Calculated properties

Cr₂SrO₃ (Cmmm, no. 65) was studied in r²SCAN+rVV10, where its maximum on-site magnetic moment equals 2.75 μB, its saturation magnetic polarisation Js equals 0.00 T and its FM stabilisation energy against the most favourable competing order equals -327 meV per magnetic atom.

GaFeBi₂O₆ (C2/m, no. 12) was studied in r²SCAN+U, where its maximum on-site magnetic moment equals 3.85 μB, its saturation magnetic polarisation Js equals 0.00 T and its FM stabilisation energy against the most favourable competing order equals -130 meV per magnetic atom.

Within r²SCAN, RuMnSr₂Ge₂ (P4/nmm, no. 129) is found to have a maximum on-site magnetic moment of 4.02 μB, a saturation magnetic polarisation Js of 0.00 T, an absolute value of the spin polarization at EF of 0.0 % and a FM stabilisation energy against the most favourable competing order of -290 meV per magnetic atom.

WPaRb₂O₆ (Fm3̄m, no. 225) was studied in HSE, where its maximum on-site magnetic moment equals 0.38 μB and its saturation magnetic polarisation Js equals 0.00 T.

SnMnMg (P4/nmm, no. 129) was studied in r²SCAN, where its maximum on-site magnetic moment equals 3.88 μB, its saturation magnetic polarisation Js equals 0.00 T, its absolute value of the spin polarization at EF equals 0.0 % and its FM stabilisation energy against the most favourable competing order equals -34 meV per magnetic atom.

hexagonal MnRbCl₃ (P6₃/mmc, no. 194) was studied in r²SCAN+U+rVV10, where its maximum on-site magnetic moment equals 4.44 μB, its saturation magnetic polarisation Js equals 0.00 T and its FM stabilisation energy against the most favourable competing order equals -38 meV per magnetic atom. Measurements on MnRbCl3 (phase not stated) find an ordered moment of 4.2 μB (for Mn, 4.2 K, from (102) magnetic line, neutron diffraction).

RuAgF₈ (C2, no. 5) was studied in GGA-PBE, where its maximum on-site magnetic moment equals 1.44 μB, its saturation magnetic polarisation Js equals 0.00 T and its FM stabilisation energy against the most favourable competing order equals -2 meV per magnetic atom.

AlCoMnB₂ (Cmcm, no. 63) was studied in r²SCAN (remark: the magnetic order is undecided), where its maximum on-site magnetic moment equals 1.85 μB, its saturation magnetic polarisation Js equals 0.71 T, its absolute value of the spin polarization at EF equals 25 % and its FM stabilisation energy against the most favourable competing order equals -0.3 meV per magnetic atom.

CoCsO₂ (I4̄2d, no. 122) was studied in r²SCAN+rVV10, where its maximum on-site magnetic moment equals 2.53 μB, its saturation magnetic polarisation Js equals 0.00 T and its FM stabilisation energy against the most favourable competing order equals -255.8 meV per magnetic atom. When CoCsO2 (Cmce) is measured, the ordered moment is 2.628 μB (for Co, 300 K, neutron powder diffraction).

Fe₂Li₃O₅ (C2/m, no. 12) was studied in r²SCAN, where its maximum on-site magnetic moment equals 3.82 μB, its saturation magnetic polarisation Js equals 0.00 T and its FM stabilisation energy against the most favourable competing order equals -47 meV per magnetic atom.

Sr2CmTaO6 (P21/c) was studied in r²SCAN (remark: the magnetic order is undecided), where its maximum on-site magnetic moment equals 6.34 μB, its saturation magnetic polarisation Js equals 0.00 T and its FM stabilisation energy against the most favourable competing order equals 0.0 meV per magnetic atom.

Within r²SCAN+U, Ni₂O₃ (R3̄c, no. 167) is found to have a maximum on-site magnetic moment of 1.17 μB, a saturation magnetic polarisation Js of 0.51 T, an absolute value of the spin polarization at EF of 100 % and a FM stabilisation energy against the most favourable competing order of 49.3 meV per magnetic atom.

Ti₃Na₂Cl₈ (R3m, no. 160) was studied in r²SCAN, where its maximum on-site magnetic moment equals 1.11 μB, its saturation magnetic polarisation Js equals 0.00 T and its FM stabilisation energy against the most favourable competing order equals -46 meV per magnetic atom.

WVBa₂O₆ (Fm3̄m, no. 225) was studied in r²SCAN+U, where its maximum on-site magnetic moment equals 2.04 μB, its saturation magnetic polarisation Js equals 0.00 T and its FM stabilisation energy against the most favourable competing order equals -63 meV per magnetic atom.

Within r²SCAN, Ra2CuTeO6 (I4/mmm) is found to have a maximum on-site magnetic moment of 0.64 μB, a saturation magnetic polarisation Js of 0.00 T and a FM stabilisation energy against the most favourable competing order of -35 meV per magnetic atom.

AgF₂ (Cmce, no. 64) was studied in r²SCAN, where its maximum on-site magnetic moment equals 0.48 μB, its saturation magnetic polarisation Js equals 0.00 T and its FM stabilisation energy against the most favourable competing order equals -67.4 meV per magnetic atom. In experiments on AgF2 (orthorhombic, Pbca), the ordered moment is 0.66 μB (for Ag, 4.2 K).